DFT results

BaSi3 (P6_3/mmc) by r2SCAN -> volume per atom 23 Å³/atom
monoclinic silver thiocyanate by r2SCAN -> volume per atom 18 Å³/atom; vs observed: volume 18.00 Å³/atom (293 K, diffraction)
BaAu2In2 (Pnma) by r2SCAN -> volume per atom 26 Å³/atom; vs observed: volume 25.51 Å³/atom (293 K, diffraction)
LaKGeSe4 (P2_1) by r2SCAN+rVV10 -> volume per atom 29 Å³/atom
defect chalcopyrite mercury gallium selenide (I-4) by r2SCAN -> volume per atom 26 Å³/atom
AlZr5Sb2 (I4/mcm) by r2SCAN+rVV10 -> volume per atom 21 Å³/atom
Zr2MgC (P6_3/mmc) by r2SCAN -> volume per atom 19 Å³/atom
K2GeAs2O6 (R-3m) by HSE06 -> volume per atom 14 Å³/atom
Ge4Te3I2 (P-3m1) by r2SCAN+rVV10 -> volume per atom 29 Å³/atom
GaOs2P (P2_1), spin polarisation off by r2SCAN -> volume per atom 14 Å³/atom
SiAsCl (Pnnm) by r2SCAN+D4 -> volume per atom 24 Å³/atom
Ru2ScSb (Fm-3m) by r2SCAN -> volume per atom 16 Å³/atom
Co4As3P9 (R3) by r2SCAN -> volume per atom 15 Å³/atom
In2HgTe2Cl4 (P2/m) by optB86b-vdW -> volume per atom 31 Å³/atom
Li3KP (P-3m1) by r2SCAN -> volume per atom 25 Å³/atom
lithium nickel oxide (P2_1/c) by r2SCAN+U -> volume per atom 8 Å³/atom
Ni2Na2KN2 (Cmmm) by r2SCAN+rVV10 -> volume per atom 17 Å³/atom
gallium(III) sulfide (Imm2) by r2SCAN -> volume per atom 22 Å³/atom; vs observed: Ga2S3 (Cc): volume 21.34 Å³/atom (294 K, diffraction)
Ag2YbSi2 (I4/mmm) by r2SCAN -> volume per atom 18 Å³/atom
Zr2SeS2 (C2/m) by r2SCAN -> volume per atom 21 Å³/atom
TlCa2Li (Fm-3m) by r2SCAN -> volume per atom 28 Å³/atom
Pd4Eu3La (Im-3m) by r2SCAN -> volume per atom 24 Å³/atom
ThBeB2O6 (P2_1/c), spin polarisation off by r2SCAN -> volume per atom 10 Å³/atom
Mn3B4 (Immm) by PBE -> volume per atom 8 Å³/atom; vs observed: volume 8.24 Å³/atom (diffraction)
Ti2RbSbO6 (Amm2) by LDA -> volume per atom 12 Å³/atom
NiTi2B2H (Cmmm) by PBE -> volume per atom 9 Å³/atom
ZrNi2Sb (P6_3/mmc) by r2SCAN -> volume per atom 16 Å³/atom
Zn2Ni3 (I4/mmm) by r2SCAN -> volume per atom 11 Å³/atom
paolovite (SnPd2) by r2SCAN -> volume per atom 17 Å³/atom
BeCaC (P4/nmm) by r2SCAN+rVV10 -> volume per atom 14 Å³/atom
cesium ozonide (C2/m) by r2SCAN -> volume per atom 21 Å³/atom
Cd2Li3Cl7 (P-1) by r2SCAN+rVV10 -> volume per atom 21 Å³/atom